## In2Ga3PAs4 [Cm], neutral As vacancy (next to 2 Ga and 2 In), 30-atom cell
GGA-PBEsol results
remark: doubtful
net spin magnetisation per cell: 0.322 μ_B
largest local magnetic moment (spin contribution): 0.047 μ_B

## LaIrSb [P31m], neutral Sb-on-Ir antisite (next to 6 La and 3 Sb), 27-atom cell
r2SCAN+rVV10 results
density of states N(E) averaged over approximately EF ± 0.4 eV: 0.441 states/eV per atom

## Cu₂GeS₃ [No. 44], (100)-oriented surface, slab thickness = 7.5 Å
HSE06 hybrid DFT results
calculated Eg: 1.02 eV
experiment: bulk Cu2GeS3 (Cc): band gap = 1.59 eV (exciton photoluminescence)

## TaNbW₂S₈ [No. 187]
HSE06+D3(BJ) results
density of states N(E) averaged over approximately EF ± 0.4 eV: 0.300 states/eV per atom

## BaSrAs4F16 [C2/m]
SevenNet-l3i5+D3(BJ) (machine-learned potential) results
remark: doubtful: the cell and its end members may not have kept one structure
ΔE_mix vs. C2/m BaAs₂F₈ and C2/m SrAs₂F₈: 1.116 meV atom⁻¹

## Ti3MoNi2 [P4/mmm], neutral Ti-on-Ni antisite, 24-atom cell
GGA-PBEsol results
density of states N(E) averaged over approximately EF ± 0.4 eV: 1.115 states/eV per atom

## La₂SeSTe₄ [No. 38]
r2SCAN+D3(BJ) results
enthalpy of formation: -1.49 eV/atom

## BaPt₃As [No. 63], (100)-oriented surface, slab thickness = 12.7 Å
HSE12s results
remark: doubtful: it includes the strain energy of another functional's geometry
surface energy per unit area: 0.83 J m⁻²

## Ta₃Mo [No. 129], V_Ta⁰ center (next to 4 Mo and 10 Ta), 32-atom simulation cell
DFT-LDA results
density of states N(E) averaged over approximately EF ± 0.4 eV: 1.118 states/eV per atom

## chalcopyrite AgAlS2 [I-42d], Hf substituting for Ag, 1 in 8
optB86b-vdW results
remark: doubtful: the moment doesn't fit the electron count, so bands are partly filled on this k-mesh
net spin magnetisation per cell: 2.769 μ_B
largest local magnetic moment (spin contribution): 1.129 μ_B

## Pd₂InAl [No. 123]
GGA-PBEsol results
elastic stiffness coefficient c33: 188.1 GPa
elastic stiffness coefficient c44: 59.91 GPa
isotropic Poisson ratio (VRH): 0.360
aggregate compressional wave velocity VP: 4.708 km s⁻¹
polycrystalline transverse sound velocity: 2.204 km s⁻¹
Debye temperature (elastic): 295.5 K

## V₁₀Mn [No. 12], (100)-oriented surface, slab thickness = 6.9 Å
DFT-LDA results
remark: doubtful: it includes the strain energy of another functional's geometry
surface energy per unit area: 3.16 J m⁻²